Calculated properties

We ran Tersoff (force field) on Si3Ge7 (R3m) (+1% biaxial strain in the (0001) plane) and found that its average volume per atom is 22 A^3/atom.

When SrAgO2 (P4/mmm) is calculated with MACE-MPA-0 (machine-learned potential), the E_form is -1.6 eV per atom.

When CoCrF6 (R-3) is calculated with PBEsol+SOC (remark: not the ground state), the net spin moment is 0.7 μ_B/atom.

We ran PBEsol on CaLaTeSe (R3m) and found that its average volume per atom is 29 A^3/atom.

We ran r2SCAN on TaVMoCu (F-43m) and found that its average volume per atom is 15 A^3/atom.

When YAgPb2S4 (P2/m) (at the lattice parameters of YAgSn2S4) is calculated with LDA, the computed VBM–CBM gap is 0.6 eV.

We ran LDA on Ca3AlO (Pm-3m) and found that its E_form is -1.4 eV per atom.

When AuGeAs (P3m1) is calculated with PBEsol, the bulk modulus K is 98 GPa.

We ran HSE06 on Na2HgSiS4 (I-42m) (at the lattice parameters of Na2HgSiSe4) and found that its lowest q = 0 optical phonon frequency ν_opt (minus sign if imaginary) is 46.84 cm⁻¹.

We ran optB88-vdW on CsSrInCl6 (P312) and found that its arithmetic mean of the Voigt and Reuss shear moduli is 4.39 GPa, its Young's modulus (Voigt–Reuss–Hill average) is 11.88 GPa, its elastic modulus C11 is 27.77 GPa, its elastic modulus C12 is 18.85 GPa and its elastic modulus C13 is 11.27 GPa.

We ran r2SCAN on MgYScHfO6 (R3) and found that its E_form is -3.6 eV per atom.

When B2 CoHf (at the lattice parameters of CoIn) is calculated with optPBE-vdW, the net spin moment is 0.2 μ_B/atom.

As measured, BaN2 (C2/c) has a volume of 18.39 Å³/atom (295 K, diffraction). We ran BLYP on BaN2 (C2/c) and found that its average volume per atom is 20 A^3/atom.

We ran HSE03 on PtNi2 (Cmcm) and found that its net spin moment is 0.7 μ_B/atom.

We ran r2SCAN on Gd3AlC (Pm-3m) and found that its computed VBM–CBM gap is 0.0 eV.

When Ti3SnO8 (C222) is calculated with PBEsol, the transverse acoustic velocity vT in polycrystalline form is 3.315 km/s and the elastic Debye temperature θD is 485.9 K.